orthorhombic Ni10Zn3Si3 [Amm2], +1.5% equibiaxial strain in (010) by MACE-MPA-0 (machine-learned potential) → strain-induced change in total energy 1.775 meV per atom, ⟨σ∥⟩ (tension positive) 1.609 GPa
HfNi5 [F-43m], +3% uniaxial strain along [110] by SevenNet-0 (machine-learned potential) → strain-induced change in total energy 6.041 meV per atom, uniaxial normal stress (compression negative) 5.151 GPa
alpha-GeTe [R3m], +1.6% biaxial strain in the (11-20) plane, other dimensions held by r2SCAN meta-GGA (remark: without LO-TO splitting) → highest-frequency Γ mode without LO–TO splitting 160 cm⁻¹; vs measured: unstrained GeTe (rhombohedral ferroelectric, R3m): highest zone-centre phonon 127 cm⁻¹ (Raman scattering)
monoclinic Cd3Zn5S5Se3 [Cm], -0.8% [010] uniaxial strain by DFT (PBE) → reciprocal of the direction-averaged inverse hole effective mass 0.363 m0, strain-induced change in total energy 0.365 meV per atom, uniaxial normal stress (compression negative) -0.523 GPa
monoclinic Ga2Al2SbAs3 [Cm], +2.25% (010) biaxial strain, out-of-plane dimension fixed by DFT (PBE) → strain-induced change in total energy 10.75 meV per atom, ⟨σ∥⟩ (tension positive) 2.976 GPa
monoclinic NbMo7 [C2/m] by MACE-MPA-0 (machine-learned potential) → lowest optical-branch frequency at the BZ center (negative for an imaginary mode) 154.9 cm⁻¹
trigonal WSiC2 [P3m1] by MACE-MPA-0 (machine-learned potential) (remark: without LO-TO splitting) → highest-frequency Γ mode without LO–TO splitting 729 cm⁻¹
molybdenum(IV) telluride, sheet by HSE06@PBE → EA 3.29 eV